First-principles data

At the PBE level, TmFe₆Co₆C₆ (R3̄m) shows an atomic volume of 9.5 A^3/atom.

According to LDA, PbSbAsO₆ (P3̄1c) has an atomic volume of 13.3 A^3/atom.

According to PET-OMat-S (machine-learned potential), TiNbVN₃ (P3m1) has an atomic volume of 9.9 A^3/atom.

According to GFN1-xTB (tight binding), SnGe₄Si (Imm2) (under biaxial strain of -1% in the (001) plane) has an atomic volume of 25.0 A^3/atom.

At the PBEsol level, LuYPCl (R3m) shows an atomic volume of 21.2 A^3/atom.

According to WC, ω-Ti has an atomic volume of 16.5 A^3/atom. In experiments on Ti (P63/mmc), the volume is 17.66 Å³/atom (diffraction).

According to PBE, Cs2InCuO2 (C2/m) has an atomic volume of 33.0 A^3/atom.

According to r2SCAN, Ga₈As₇P (P3m1) has an atomic volume of 22.4 A^3/atom.

At the PBEsol level, ZnS (P6₃/mmc) shows an atomic volume of 16.0 A^3/atom. Measurements on ZnS (4-layer polytype, P63mc) find a volume of 19.81 Å³/atom (diffraction).

At the PBE+D3(BJ) level, GaBNP (P6̄m2) (under biaxial strain of +1.2% in the (0001) plane) shows an atomic volume of 15.2 A^3/atom.

According to MACE-MPA-0 (machine-learned potential), Pd₂CoNiGe₂ (P6̄m2) has an atomic volume of 13.4 A^3/atom.

At the PBEsol level, Sb₂Hf₂O₇ (Fd3̄m) shows an atomic volume of 13.3 A^3/atom.

According to PET-OMat-S (machine-learned potential), Sc₂TlBi₃ (P6̄m2) has an atomic volume of 31.3 A^3/atom.

According to PBEsol, Ba₂HfTiO₆ (P4/mmm) (remark: doubtful: the cells may differ in a second way, such as a distortion that only some of them made, so their differences needn't come from the stated change) has an atomic volume of 13.4 A^3/atom.

At the revPBE level, PbGe (F4̄3m) shows an atomic volume of 34.1 A^3/atom.

According to rev-vdW-DF2, Ge2Ga2Se5 (P-3m1) has an atomic volume of 22.2 A^3/atom.

At the PBEsol level, δ′-Ti₂N (under biaxial strain of -1% in the (100) plane) shows an atomic volume of 12.2 A^3/atom. Experimentally, unstrained Ti2N (I41/amd) has a volume of 12.58 Å³/atom (diffraction).

At the SevenNet-0 (machine-learned potential) level, ThCu₂H₂ (P6/mmm) shows an atomic volume of 12.4 A^3/atom.

According to SCAN, InAl (Pm-3m) has an atomic volume of 21.1 A^3/atom.

At the PET-OMAD-S (machine-learned potential) level, CuMg₄As₃ (P6̄m2) shows an atomic volume of 21.1 A^3/atom.

According to MACE-MPA-0 (machine-learned potential), Cu₃Zn (Pmmm) has an atomic volume of 12.5 A^3/atom.

According to PET-OMAD-S (machine-learned potential), trigonal LiNbO₃ has an atomic volume of 10.5 A^3/atom. In the lab, LiNbO3 (R3c) shows a volume of 10.61 Å³/atom (293 K, diffraction).

At the PBEsol level, TaSbV₂O₁₀ (P4) (under biaxial strain of -1.6% in the (001) plane) shows an atomic volume of 12.3 A^3/atom.

At the PBEsol level, TiMoN2 (P-6) shows an atomic volume of 10.3 A^3/atom.